Simulation summary

| compound | symmetry | case | functional | result | experimental value |
|---|---|---|---|---|---|
| Zn5S2Se3 | #44 | +1.2% [010] uniaxial strain | DFT (r2SCAN) | lattice constant a 3.928 Å; lattice constant b 19.88 Å; lattice constant c 5.511 Å; density 4.846 g/cm³; mean distance to the nearest neighbour 2.375 Å; shortest distance from S to its first shell of neighbours 2.340 Å | - |
| InGaAl2Sb3As | Cm | - | mBEEF | volume 28.9 Å³ per atom | - |
| SrCaLa2Rh | #123 | - | DFT-PBEsol | density of states within about 0.2 eV of the Fermi level 1.024 states/eV per atom; shear modulus (Hill average) 17.09 GPa; Young's modulus (Hill average) 44.09 GPa; elastic constant C11 71.57 GPa; elastic constant C12 23.48 GPa; elastic constant C13 18.66 GPa | - |
| Zr3O4 | #139 | - | WC | density of states within about 0.2 eV of the Fermi level 0.212 states/eV per atom | - |
| MoVSe2Te2 | #156 | - | LAK | magnetic moment 0.17 μB per atom | - |
| Ca4GeTe5 | I4/mmm | - | DFT (r2SCAN) | lowest optical phonon at the zone centre (negative if imaginary) -125.5 cm⁻¹ | - |
| Sn3SiO8 | #71 | - | DFT-PBEsol | formation energy -1.91 eV per atom | - |
| wurtzite ZnTe | P63mc | - | GW (G0W0 from r2SCAN) | calculated band gap 2.53 eV | ZnTe (P63mc): band gap = 2.3 eV (nanostructure, micro-photoluminescence of single nanowires at room temperature) |